We ran LDA on a SnMg(100) slab in Pmmn (5.3 Å thin film) and found that its work function is 3.69 eV.

We ran PET-OMat-S (machine-learned potential) on spinel zinc thiochromite and found that its volume is 18.1 Å³ per atom. Experiment gives it a volume of 17.78 Å³/atom (diffraction).

When a WNbCN(010) slab in Cm (7.3 Å thin film) is calculated with LDA, the surface energy is 3.77 J/m².

We ran PBE on a zinc-blende ZnS(110) slab in F-43m (17.1 Å thin film) and found that its ionization potential is 6.02 eV. Measurements on it find an ionisation energy of 7.5 eV ((110) face, photoemission).

When the Sn_Sb defect (next to 4 Al) in Al2InSb2As in P3m1 (1 of 8 replaced) is calculated with revTPSS, the calculated gap between filled and empty levels is 0.000 eV.

When a LiNaSe(110) slab in F-43m (4.6 Å thin film) is calculated with HSE06@PBE (remark: doubtful: the cells may differ in a second way, such as a distortion that only some of them made, so their differences needn't come from the stated change), the calculated band gap is 3.17 eV.

We ran PBE0@PBE on a neutral S vacancy in SrCaSTe in R3m (28-atom cell) (remark: doubtful) and found that its calculated widest gap near the Fermi level is 1.414 eV.

We ran PBEsol on the (010) surface of NbWMo in Fmm2 (11.3 Å film) and found that its work function is 4.66 eV.

When vanadium(IV) oxide(B) in C2/m is calculated with PET-OMat-S (machine-learned potential), the volume is 12.0 Å³ per atom. When it is measured, the volume is 11.42 Å³/atom (diffraction).

When ZnIn3Se3S in Pm-3m is calculated with PBEsol, the formation energy is -0.43 eV per atom.

When an indium mononitride(110) slab in F-43m (7.0 Å thin film) is calculated with PBE, the electron affinity is 4.40 eV. In the lab, InN (P63mc) shows an electron affinity of 5.8 eV.

We ran rSCAN on Al substituting for Zn (site 4 of 4) in HgZn4Te5 in R3m (25% Al) and found that its calculated widest gap near the Fermi level is 0.216 eV and its calculated gap between filled and empty levels is 0.000 eV.

When MoNbN2 in Pmm2 is calculated with PBE, the bulk modulus is 330 GPa.

When a PbSb2O6-type calcium metaantimonate(11-20) slab (10.5 Å thin film) is calculated with HSE06@PBE, the calculated smallest direct gap is 3.566 eV.

When ordered InP0.2As0.8 in I-4 is calculated with PBEsol, the lattice constant a is 9.556 Å and the lattice constant c is 6.046 Å.

When ordered GaTe0.25Se0.25S0.5 in Pm is calculated with LDA (remark: doubtful: it relaxed to a cell whose proportions differ from the given one's by over 8%), the transverse speed of sound in a polycrystal is 1.513 km/s and the elastic Debye temperature is 173.7 K.

When the (100) surface of ZrVP in Pnma (6.6 Å film) is calculated with r2SCAN, the work function is 4.58 eV.

We ran PBEsol on TaTi4SiGe6 in P2 and found that its density of states within about 0.4 eV of the Fermi level is 0.498 states/eV per atom.

When an atomically thin sheet of AlB3N2P2 in Cm (1 monolayer) is calculated with PBEsol+D3, the electron affinity is 3.77 eV.

We ran PBEsol on ordered ScIn0.5Ga0.5O3 in R3 (remark: doubtful: it includes the strain energy of another functional's geometry) and found that its energy of mixing from ScInO3 and ScGaO3 in the R32 structure is -1.893 meV/atom.

We ran r2SCAN on the V_S[0] defect in LaCsS2 in R-3m (+2% biaxial strain in the (0001) plane of the ordered structure, 28-atom supercell, referenced to the pure elements) (remark: doubtful: it includes the strain energy of another functional's geometry) and found that its formation energy is 5.13 eV.

When In2Sc2YN5 in C2/m is calculated with PBEsol, the mean electron effective mass is 0.48 electron masses.

We ran PBEsol on a NiCoAs2(001) slab in Pnnm (5.4 Å thin film) and found that its work function is 4.95 eV.

We ran PBEsol on a titanium monoboride(010) slab in Pnma (9.1 Å thin film) and found that its density of states within about 0.2 eV of the Fermi level is 0.615 states/eV per atom.